Simulation summary

Calculations on a 2D slab of gallium(II) telluride with GGA-PBEsol yield a calculated minimum vertical band gap of 1.975 eV. With GGA-PBE, we obtain for AgPtMo<sub>2</sub> in Pmm2 ([001] axis strained uniaxially by -1%) a D(E) averaged from about 0.2 eV below to about 0.2 eV above E<sub>F</sub> of 0.636 states/eV per atom, an average Fermi velocity of 3.608 10⁵ m/s, an energy relative to the unstrained structure of 1.457 meV per atom and an applied uniaxial stress (σ > 0 for tension) of -2.936 GPa. Calculations on MoSTe in R3m with HSE06@PBE yield a calculated minimum vertical band gap of 1.988 eV. Calculations on ordered GeSe<sub>0.75</sub>Te<sub>0.25</sub> in P4mm with rev-vdW-DF2 yield a V/N of 24 A^3/atom. With PBE+U, we obtain for Mn<sub>3</sub>AgNa<sub>5</sub>O<sub>6</sub> in C2/c a net magnetization of 0.0 Bohr magnetons per atom. Calculations on Ruddlesden-Popper barium orthostannate (under biaxial strain of -1.5% in the (110) plane) with GGA-PBEsol yield a calculated energy band gap of 2.9 eV. With r2SCAN+D4, we obtain for α-magnesium dichloride in R-3m (under biaxial strain of +2.4% in the (0001) plane) an energy relative to the unstrained structure of 6.606 meV per atom and an avg. in-plane stress (+ = tension) of 2.009 GPa. With LDA, we obtain for ScInS<sub>3</sub> in P6<sub>3</sub>/mmc a conduction-band effective mass of 1.03 mₑ. With PBE+D3(BJ), we obtain for ordered ZrBr<sub>2.5</sub>Cl<sub>1.5</sub> in P1 (under biaxial strain of -1.2% in the (010) plane) a distance from chlorine to the furthest atom in its first coordination sphere of 2.677 Å and a strain along the (010) plane normal of 0.491 %. Calculations on 2H-aluminum nitride with PET-OMat-S (machine-learned potential) yield a stiffness matrix element C44 of 110.4 GPa, a Hill-averaged Poisson ratio of 0.233, an empirically predicted hardness H<sub>V</sub> of 18.57 GPa, a longitudinal acoustic velocity (polycrystalline average) of 10.51 km s⁻¹, a polycrystalline transverse sound velocity of 6.199 km s⁻¹ and a Debye temperature from elastic wave velocities of 930.0 K. In experiments on it, the C44 is 118 GPa (hexagonal, single crystal, 298 K), the Poisson's ratio is 0.25 (hexagonal, ceramic), the Knoop hardness is 11.8 GPa (ceramic), the longitudinal speed of sound is 10.4 km/s, the transverse speed of sound is 6.396 km/s (single crystal, average of measured single-crystal elastic constants) and the Debye temperature is 950 K. Calculations on molybdenum monoarsenide in I4<sub>1</sub>md with LDA yield a D(E) averaged from about 0.2 eV below to about 0.2 eV above E<sub>F</sub> of 0.733 states/eV per atom and an average Fermi velocity of 3.332 10⁵ m/s. With MACE-MPA-0 (machine-learned potential), we obtain for CoNi2Cu2 in R3m (+0.75% biaxial strain in the (0001) plane) a V/N of 11 A^3/atom. Calculations on Zr<sub>2</sub>SrBaO<sub>6</sub> in Amm2 with MACE-MPA-0 (machine-learned potential) yield a V/N of 15 A^3/atom. Calculations on Pt<sub>3</sub>TeSe<sub>5</sub> in P3m1 (under biaxial strain of +3% in the (0001) plane) with GGA-PBE (remark: doubtful: the average over energy may be far from the value at the Fermi level itself, and can even change the other way) yield a D(E) averaged from about 0.2 eV below to about 0.2 eV above E<sub>F</sub> of 0.277 states/eV per atom. With PBE0@PBE, we obtain for SnBaO<sub>2</sub> in P4mm a calculated minimum vertical band gap of 2.480 eV. With LDA, we obtain for zirconium orthosilicate in Amm2 a volumetric mass density of 2.227 g/cm3, a mean nearest-neighbor separation of 1.695 Å, a unit-cell edge length a of 9.387 Å, a unit-cell edge length b of 5.799 Å and a cell parameter along the c axis of 10.04 Å. When ZrSiO4 (α, I41/amd) is measured, the density is 4.7 g/cm³.